tetragonal Al$_4$Sr in I4/mmm, no. 139, lattice parameters set to SrGa$_4$ values
functional: DFT-PBE
DOS within ~0.2 eV of E$_F$: 0.256 states/eV per atom

tetragonal ordered Ca$_3$Sn$_{0.5}$Ge$_{0.5}$O in I4/mmm, no. 139
functional: DFT-PBEsol
mean atomic volume: 21.1 Å³ per atom

cubic zirconium(IV) iodide in P$\bar{4}$3m, no. 215, +1% biaxial strain parallel to (001)
functional: rev-vdW-DF2
E$_{strained}$ − E$_{unstrained}$: 0.332 meV atom⁻¹
direction-averaged in-plane stress σ$_{ip}$ (positive for tension): 0.118 GPa

orthorhombic Hf$_2$ScNaO$_6$ in Pmm2, no. 25
functional: DFT-PBE
remark: doubtful
electron effective mass: 0.91 m_0

tetragonal Al$_2$NiTa in I$\bar{4}$m2, no. 119, under uniaxial strain of +2% in the [110] direction
functional: DFT-PBE
DOS within ~0.2 eV of E$_F$: 0.785 states/eV per atom
Fermi-surface average of v$_F$: 3.127 10⁵ m/s
E$_{strained}$ − E$_{unstrained}$: 4.162 meV atom⁻¹
axial stress under uniaxial loading (tensile positive): 4.385 GPa

w-BN in P63mc
functional: PW91
lowest zone-center optical phonon frequency (negative if imaginary): 482.5 1/cm

MgCO3 in Pnma
functional: DFT-PBE
remark: doubtful
orientationally averaged effective hole mass (harmonic average): 4.737 m_0

tetragonal barium titanium oxide in P4mm, no. 99, +2% biaxial strain parallel to (001), zero out-of-plane strain
functional: DFT-PBEsol
lowest zone-center optical phonon frequency (negative if imaginary): -224.2 1/cm
orientationally averaged electronic relative permittivity ε$_r$,∞: 6.264
directionally averaged long-wavelength refractive index: 2.503
double refraction (n$_e$ − n$_o$): -0.139
measured: unstrained BaTiO3 (P4mm): electronic permittivity = 5.8 (from n squared), refractive index = 2.365 (at 546 nm), size of the birefringence = 0.097 (single crystal, at 450 nm)

monoclinic V$_2$Cr$_2$Cu$_2$O$_{11}$ in C2/m, no. 12
functional: PBE+U
largest single-site spin moment (m$_{max}$): 2.010 μB

YGaAlN3 in P3m1
functional: DFT-PBE
electron effective mass: 0.39 m_0

tetragonal ordered Ba$_{0.5}$Sr$_{0.5}$TiO$_3$ in P4/mmm, no. 123, +2.4% biaxial strain parallel to (100), zero out-of-plane strain
functional: CHGNet 0.3.0 (machine-learned potential)
E$_{strained}$ − E$_{unstrained}$: 15.78 meV atom⁻¹
direction-averaged in-plane stress σ$_{ip}$ (positive for tension): 7.843 GPa

WMoSe4 in P-6m2
functional: DFT (LDA)
E$_{form}$: -0.67 eV per atom

trigonal MoZrSe$_3$Te in P3m1, no. 156, -2.4% biaxial strain parallel to (0001), zero out-of-plane strain
functional: DFT (LDA)
calculated band gap E$_g$: 0.00 eV

CrBr3, sheet
functional: WC
largest single-site spin moment (m$_{max}$): 3.240 μB

Si5GeP8 in Pm
functional: SevenNet-0 (machine-learned potential)
E$_{form}$: -0.02 eV per atom

monoclinic VMo$_2$WTe$_8$ in Pm, no. 6
functional: SevenNet-l3i5 (machine-learned potential)
remark: doubtful: it includes the strain energy of another functional's geometry
E$_{form}$: -0.24 eV per atom

tetragonal TaTiC$_2$ in P4/mmm, no. 123
functional: DFT-PBEsol
DOS within ~0.4 eV of E$_F$: 0.290 states/eV per atom
total-energy difference E − E(ordered R$\bar{3}$m): -7.505 meV atom⁻¹

GeInSbTe$_4$, freestanding sheet
functional: DFT-HSE06
remark: doubtful
E$_{vac}$ − E$_{VBM}$: 5.56 eV

tetragonal calcium titanium trioxide in I4/mcm, no. 140, under uniaxial strain of +0.75% in the [100] direction
functional: DFT-PBEsol
E$_{strained}$ − E$_{unstrained}$: 0.480 meV atom⁻¹
axial stress under uniaxial loading (tensile positive): 1.837 GPa

tetragonal lutetium orthotantalate in P$\bar{4}$m2, no. 115, at a pressure of 2.5 GPa
functional: DFT-PBEsol
mean atomic volume: 10.7 Å³ per atom
measured: LuTaO4 (P2/c) at ambient pressure: volume = 11.92 Å³/atom (diffraction)

cubic Al$_3$BAs$_4$ in P$\bar{4}$3m, no. 215
functional: SevenNet-l3i5 (machine-learned potential)
mean atomic volume: 21.0 Å³ per atom

cubic CdSr in Pm$\bar{3}$m, no. 221
functional: MACE-MPA-0 (machine-learned potential)
remark: without LO-TO splitting
ω$_{max}$(Γ): 91 1/cm

SnGe7S2Se6 in Pm
functional: DFT-PBEsol
orientationally averaged effective hole mass (harmonic average): 0.490 m_0

pre-perovskite lead titanium oxide
functional: rVV10
remark: doubtful: it includes the strain energy of another functional's geometry
E$_{form}$: -2.53 eV per atom
measured: PbTiO3 (distorted CaTiO3 type, P4mm): formation enthalpy = -2.485 eV/atom (298 K)